Compound	Space group	System	Theory	Remark	Result	lab value
RuWO5	Amm2	N substituting for O (next to 2 W), 20% N	DFT (r2SCAN)	-	DOS within ~0.4 eV of E_F 0.390 states/eV per atom	-
GeSb2Se4	-	I substituting for Se (site 4 of 4) in a sheet, 1 in 16	r²SCAN+rVV10	doubtful: the moment doesn't fit the electron count, so bands are partly filled on this k-mesh	M_tot per cell 0.778 Bohr magnetons; largest atomic spin magnetic moment 0.083 Bohr magnetons	-
RuMnO4	Cmmm	-	DFT (PBE)	doubtful	ΔH_f -1.3 eV atom⁻¹	-
Al2Ga3As5	Cm	Ti substituting for Al (site 2 of 2), 1 in 6	HSE03	doubtful	computed largest E_g near the Fermi energy 1.031 eV	Al0.40Ga0.60As (alloy, F-43m): band gap 1.92 eV (film, 296 K, band-edge photoluminescence peak energy, composition by AES)
(001)-oriented B1 lead sulfide surface	-	14.8 Å film	PET-OMat-S (machine-learned potential)	-	surface energy σ 0.2 J/m^2	-
(100)-oriented Pb3Se2Te surface	Immm	8.9 Å film	DFT (PBEsol)	-	electron affinity χ 3.9 eV	-
(001)-oriented rock-salt indium monotelluride surface	-	12.6 Å film	DFT (PBE)	-	DOS within ~0.2 eV of E_F 0.434 states/eV per atom	-
K3Mo2O7I	P6_3/mmc	vanadium-on-molybdenum substitution, 1 in 4	revPBE	-	M_tot per cell 1 Bohr magnetons; largest atomic spin magnetic moment 0.358 Bohr magnetons	-
AgAl	I41/amd	(001) surface, 12.5 Å film	RPBE	doubtful: it includes the strain energy of another functional's geometry	surface energy σ 0.8 J/m^2	-
In4GaP3As2	R3m	-	PBE+D3	doubtful: it includes the strain energy of another functional's geometry	ΔH_f -0.2 eV atom⁻¹	-
ScCu2InO4	P-3m1	neutral indium monovacancy, under -1% of biaxial strain in the (0001) plane, 32-atom cell	HSE03	-	computed largest E_g near the Fermi energy 1.733 eV; computed HOMO-LUMO energy gap ΔE_HL 0.000 eV; M_tot per cell 3 Bohr magnetons; largest atomic spin magnetic moment 0.300 Bohr magnetons	-
Sb2SeTe2	Cm	-	DFT (PBE)	-	volume 33 Å^3/atom	Sb2SeTe2 (R-3m): volume 30.32 Å³/atom (302 K, diffraction)
NaLiTa2O6	R3	-	DFT (PBE)	-	volume 12 Å^3/atom	-
InSb3Se3Te3	-	neutral antisite tellurium on the selenium sublattice (site 1 of 3) in a sheet, 20-atom cell, from the pure elements	MACE-MPA-0 (machine-learned potential)	-	formation energy E_f 0.3 eV	-
silver chloride	-	thin (110)-oriented layer, about 10 Å thick, with Cu for the outermost Ag	hybrid DFT (HSE06)	-	electron affinity χ 4.7 eV	-
PbCdSSe	R3m	-	DFT (PBEsol)	-	ΔH_f -0.5 eV atom⁻¹	-